DFT results

A neutral vacant Al site (6-fold site) in Al3Sc2YN6 (Cm) (24-atom host supercell) was studied in DFT (r2SCAN), where its theoretical largest energy gap near the Fermi level equals 0.943 eV and its theoretical gap between the highest occupied and lowest unoccupied levels equals 0.551 eV.
Measurements on Pt (Fm-3m) find a mean surface energy of 2.28 J/m² (solid at melting point). Within DFT-PBEsol, fcc platinum(001) (3.9 Å slab) is found to have an E_surf of 2.24 J/m2.
HfTi2CN2 (Imm2) was studied in PET-MAD-S 1.6 (machine-learned potential) (remark: without LO-TO splitting), where its ω_max(Γ) equals 640 cm⁻¹.
Within DFT-PBEsol, an As atom occupying a P lattice site (site 4 of 6) in ordered Ga0.125Al0.875P (Pm) (on 1 of 16 sublattice sites) is found to have a theoretical largest energy gap near the Fermi level of 1.640 eV and a theoretical gap between the highest occupied and lowest unoccupied levels of 1.640 eV.
The (100) surface of Hf4AuCu (C2/m) (17.2 Å film) was studied in DFT-PBE, where its theoretical E_gap equals 0.00 eV.
Ni4Pt3Fe3Mn2 (Pm) was studied in DFT-PBEsol, where its crystallographic density D_x equals 12.44 g/cm^3, its mean nearest-neighbour distance equals 2.530 Å, its cell length a equals 5.174 Å, its cell parameter along the b axis equals 3.638 Å, its unit-cell parameter c equals 8.203 Å and its conventional-cell β equals 108.4 degrees.
Within PET-OMAD-S (machine-learned potential), ordered ZnSe0.5Te0.5(11-20) (P3m1) (6.2 Å slab) is found to have an E_surf of 0.29 J/m2.
Measurements on Si3N4 (amorphous) find an electron affinity of 2 eV. β-silicon nitride(0001) (P6_3/m) (7.3 Å slab) was studied in DFT-PBEsol, where its electron affinity χ equals 3.94 eV.
A neutral vacant S site in a sheet of ordered AlSe0.5S0.5 (pure-element reservoirs, 36-atom supercell) was studied in PBE+D3 (remark: doubtful: it includes the strain energy of another functional's geometry), where its formation energy E_f equals 3.72 eV.
Within DFT-PBE, ordered PbS0.5Se0.5(110) (P4/mmm) (6.1 Å slab) is found to have an ionization potential (IP) of 4.46 eV.
When bulk GeS0.5Se0.5 (alloy, Pnma) is measured, the band gap is 1.38 eV (polarised absorption and photoreflectance). A 2D slab of ordered GeS0.5Se0.5 (Pmc2_1) (1L) was studied in DFT-PBEsol, where its theoretical E_gap equals 1.22 eV.
Within optB88-vdW, GeBiSbTe4 (R3m) is found to have a formation energy per atom of -0.16 eV per atom.
Hf2Zr4Ni3Pt3Ge6 (P-4m2) was studied in PET-OMat-S (machine-learned potential), where its G_H equals 66.68 GPa, its Young's modulus (Voigt–Reuss–Hill average) equals 171.6 GPa, its elastic constant C11 equals 218.9 GPa, its elastic constant C12 equals 77.07 GPa, its elastic constant C13 equals 97.92 GPa and its elastic constant C33 equals 224.7 GPa.
Within RPBE, SnSi7Ge7C (R3m) is found to have an average DOS within approximately ±0.4 eV of the Fermi level of 0.083 states/eV per atom.
Within DFT-PBEsol, O3-potassium chromium disulfide(11-20) (3.6 Å slab) is found to have a net magnetic moment μ of 0.75 μB/atom.
In2Sc2YN5(010) (Imm2) (4.6 Å slab) was studied in PBEsol0, where its electron affinity χ equals 2.19 eV.